{"compound": "Ca3 Se4 Sn1", "space_group": "Cmmm", "method": "PBEsol", "remark": "doubtful", "mean electron mass [electron masses]": 0.41}
{"compound": "HfZrZnIn", "space_group": "I4/mmm", "system": "at 15 GPa", "method": "rVV10", "density of states within about 0.2 eV of the Fermi level [states/eV per atom]": 0.737}
{"compound": "Ag2 Ge1 Mg1 S1 Se3", "space_group": "Cm", "method": "HSE06", "density [g/cm³]": 4.799, "mean distance to the nearest neighbour [Å]": 2.398, "lattice constant a [Å]": 8.096, "lattice constant b [Å]": 8.197, "lattice constant c [Å]": 7.275, "β of the conventional cell [°]": 123.5}
{"compound": "As2 Ga7 Sb5", "space_group": "R3m", "system": "4 GPa", "method": "PET-OMAD-S+D3(BJ) (machine-learned potential)", "lowest optical phonon at the zone centre (negative if imaginary) [cm⁻¹]": 23.22}
{"compound": "Li1 Si1 Sr1", "space_group": "P6_3/mmc", "method": "r2SCAN+SOC", "volume [Å³ per atom]": 25.0}
{"compound": "Hg1 Ni1 Rh1 Sc1", "space_group": "F-43m", "method": "r2SCAN", "energy of formation [eV per atom]": -0.41}
{"compound": "Co1 Fe2", "space_group": "C2/m", "method": "PBEsol+DMFT", "largest lasting moment of a d shell in the paramagnet [μB]": 1.979, "largest instantaneous moment of a d shell [μB]": 2.440}
{"compound": "Mg1 Te1", "space_group": "F-43m", "method": "DSH", "computed band gap [eV]": 3.71, "measured": "band gap 3.6 eV"}
{"compound": "V3MoSi2Ge2", "space_group": "Pmm2", "system": "on the lattice of Ti3MoSi2Ge2", "method": "PBEsol", "computed band gap [eV]": 0.00}
{"compound": "Nb2Pd3", "space_group": "Immm", "system": "-3% uniaxial strain along [010]", "method": "r2SCAN", "lowest optical phonon at the zone centre (negative if imaginary) [cm⁻¹]": 92.13}
{"compound": "ordered BaPdTe0.75Se0.25", "space_group": "Imm2", "system": "under biaxial strain of +3% in the (010) plane", "method": "BEEF-vdW", "density of states within about 0.4 eV of the Fermi level [states/eV per atom]": 0.051}
{"compound": "Co2 Ge2 Ni1", "space_group": "R3m", "system": "-1.6% uniaxial strain parallel to [11-20]", "method": "r2SCAN", "lattice constant a [Å]": 3.895, "lattice constant c [Å]": 13.58, "density [g/cm³]": 9.113, "mean distance to the nearest neighbour [Å]": 2.341, "shortest distance from Ni to its first shell of neighbours [Å]": 2.347, "longest distance from Ni to its first shell of neighbours [Å]": 3.046}